We ran PBEsol on Ga4P3Bi (P-43m) and found that its theoretical energy band gap is 0.0 eV.

When Zr2Tl (I4/mmm) is calculated with HSE06, the theoretical energy band gap is 0.0 eV.

When ordered Sc0.25Al0.75N (P3m1) (under biaxial strain of -1% in the (0001) plane) is calculated with DD-RSH-CAM, the theoretical energy band gap is 5.0 eV.

We ran r2SCAN on magnesium molybdate (MgMoO4) (P2_1/c) and found that its theoretical energy band gap is 4.9 eV. Experimentally, MgMoO4 (C2/m) has a band gap of 4.97 eV (single crystal, optical absorption edge).

We ran DD-RSH-CAM on CsRbLi4Br6 (C2/m) (in the unit cell of CsRbLi4Cl6) and found that its theoretical energy band gap is 7.5 eV.

We ran r2SCAN+SOC on Zn2Pt5Cu (I4/mmm) and found that its theoretical energy band gap is 0.0 eV.

We ran optB88-vdW on BaBe2As2 (I4/mmm) (in the unit cell of BaBe2P2) and found that its theoretical energy band gap is 0.0 eV.

When RbKHgO2 (I4mm) is calculated with M06-SX, the theoretical energy band gap is 3.5 eV.

We ran HSE06+D3(BJ) on HfZr2S2Se2Te2 (Cm) and found that its theoretical energy band gap is 0.0 eV.

When Ge2As2Te5 (P-3m1) is calculated with HSE06, the theoretical energy band gap is 0.5 eV.

When SiGeS2Se2 (P1) is calculated with r2SCAN+D3(BJ)-ATM, the theoretical energy band gap is 2.3 eV.

When CsRbHCl (R3m) (under biaxial strain of -0.8% in the (0001) plane) is calculated with r2SCAN, the theoretical energy band gap is 3.6 eV.

We ran MN15 on Ca2BiBr (R-3m) (-1% uniaxial deformation along [0001]) and found that its theoretical energy band gap is 1.8 eV.

When CdPt3O6 (Cmmm) is calculated with HSE06, the theoretical energy band gap is 1.1 eV.

We ran HSE06 on ZrRu2Sn (Fm-3m) (remark: doubtful) and found that its theoretical energy band gap is 0.5 eV.

We ran HSE06 on ordered CdSe0.75Te0.25 (Pm) and found that its theoretical energy band gap is 1.2 eV.

When SrAuGe3 (I4mm) (on the lattice of SrAuSn3) is calculated with r2SCAN, the theoretical energy band gap is 0.0 eV.

We ran HSE06 on BaMgC2O6 (R-3) and found that its theoretical energy band gap is 6.4 eV.

When WSSe (P-6m2) is calculated with DD-r2SCANH, the theoretical energy band gap is 1.4 eV. Experimentally, WSSe (P3m1) has an optical gap of 1.84 eV (film, 1 layer, photoluminescence band centre).

We ran HSE06 on ordered Na0.5Li0.5InTe2 (I-4) (+1.5% shear, axes [001] and [100]) and found that its theoretical energy band gap is 2.2 eV.

When Li2BaSiS4 (I-42m) is calculated with HSE06, the theoretical energy band gap is 3.7 eV.

When TaV3In2C2 (P3m1) is calculated with MS2, the theoretical energy band gap is 0.0 eV.

When rhodium monophosphide (RhP) (Pnma) is calculated with rev-vdW-DF2, the theoretical energy band gap is 0.0 eV. In the lab, RhP (phase not stated) shows a band gap of 0 eV (a metal, no gap).

We ran HSE06 on CoRhAg2Te8 (C2/m) and found that its theoretical energy band gap is 0.0 eV.